{"compound": "BiPd6Te3", "space_group": "#12", "method": "DFT-r2SCAN", "volume [Å³ per atom]": 20.1}
{"compound": "Li3AuS2", "space_group": "Ibam", "method": "DFT-PBE", "volume [Å³ per atom]": 17.3, "measured": "volume 17.04 Å³/atom (153 K, diffraction)"}
{"compound": "Rh4Pt4In2P", "space_group": "#123", "method": "DFT-r2SCAN", "volume [Å³ per atom]": 15.4}
{"compound": "Ti6Sb2H", "space_group": "#115", "method": "DFT-r2SCAN", "volume [Å³ per atom]": 16.0}
{"compound": "Rh4Te", "space_group": "#129", "method": "DFT-PBE", "volume [Å³ per atom]": 16.1}
{"compound": "Ba2CuO2Br", "space_group": "R-3m", "method": "HSEsol", "volume [Å³ per atom]": 25.2, "measured": "volume 25.94 Å³/atom (diffraction)"}
{"compound": "TaZn4", "space_group": "#123", "system": "treated as non-magnetic", "method": "DFT-r2SCAN", "volume [Å³ per atom]": 14.9}
{"compound": "KCoTeCl", "space_group": "#129", "method": "r2SCAN+rVV10", "volume [Å³ per atom]": 29.5}
{"compound": "LaPtSn", "space_group": "#36", "method": "DFT-r2SCAN", "volume [Å³ per atom]": 24.8, "measured": "LaPtSn (Pnma): volume 23.63 Å³/atom (diffraction)"}
{"compound": "Fe3GaAs", "space_group": "#187", "method": "DFT-PBE", "volume [Å³ per atom]": 13.7}
{"compound": "CuVF7", "space_group": "#74", "method": "r2SCAN+U", "volume [Å³ per atom]": 14.1}
{"compound": "Eu2BeZnSi2", "space_group": "#59", "method": "DFT-r2SCAN", "volume [Å³ per atom]": 20.9}
{"compound": "V3PS3", "space_group": "#176", "method": "DFT-r2SCAN", "volume [Å³ per atom]": 17.5}
{"compound": "TlCuMn3Se4", "space_group": "Cmme", "method": "DFT-r2SCAN", "volume [Å³ per atom]": 26.1}
{"compound": "MgMn2SbO6", "space_group": "#1", "method": "DFT-r2SCAN", "volume [Å³ per atom]": 10.9}
{"compound": "silver metaphosphate", "space_group": "#119", "method": "DFT-PBE", "volume [Å³ per atom]": 28.8, "measured": "AgPO3 (P21/c): volume 13.24 Å³/atom (293 K, diffraction)"}
{"compound": "Li3CaVN3", "space_group": "#148", "method": "r2SCAN+rVV10", "volume [Å³ per atom]": 11.2}
{"compound": "(H3O)Na2(HF)2(HF2)F2", "space_group": "#12", "method": "r2SCAN+rVV10", "volume [Å³ per atom]": 10.2}
{"compound": "Ni3HgSnS2", "space_group": "#166", "method": "DFT-r2SCAN", "volume [Å³ per atom]": 16.2}
{"compound": "NbSe2Cl2", "space_group": "#12", "method": "r2SCAN+rVV10", "volume [Å³ per atom]": 23.4, "measured": "NbSe2Cl2 (P-1): volume 23.68 Å³/atom (diffraction)"}
{"compound": "Na2TiO3", "space_group": "#36", "method": "DFT-HSE06", "volume [Å³ per atom]": 14.7}
{"compound": "Na3AlP2", "space_group": "#72", "method": "DFT-r2SCAN", "volume [Å³ per atom]": 22.3, "measured": "volume 22.63 Å³/atom (diffraction)"}
{"compound": "GaMo4Se8", "space_group": "#44", "method": "DFT-PBE", "volume [Å³ per atom]": 20.9, "measured": "volume 20.20 Å³/atom (40 K, diffraction)"}
{"compound": "ScCoGe2", "space_group": "#71", "method": "DFT-PBE", "volume [Å³ per atom]": 16.3, "measured": "ScCoGe2 (Pbam): volume 15.38 Å³/atom (diffraction)"}
{"compound": "CrV2O4", "space_group": "I41/amd", "method": "DFT-r2SCAN", "volume [Å³ per atom]": 10.4}
{"compound": "CsRbPt", "space_group": "Pnma", "method": "DFT-PBE", "volume [Å³ per atom]": 40.0}
{"compound": "Ta2O2N", "space_group": "#164", "method": "r2SCAN+rVV10", "volume [Å³ per atom]": 11.4}
{"compound": "Sr3(SO4)2(TeO3)", "space_group": "#1", "method": "DFT-r2SCAN", "volume [Å³ per atom]": 18.5}
{"compound": "GdPtAu", "space_group": "Imm2", "method": "DFT-r2SCAN", "volume [Å³ per atom]": 21.4}
{"compound": "Ba2Hf2Se5S", "space_group": "P21/m", "method": "r2SCAN+rVV10", "volume [Å³ per atom]": 26.7}
{"compound": "CsF2", "space_group": "#139", "method": "DFT-r2SCAN", "volume [Å³ per atom]": 23.0}
{"compound": "CoTeO4", "space_group": "#109", "method": "r2SCAN+rVV10", "volume [Å³ per atom]": 11.0}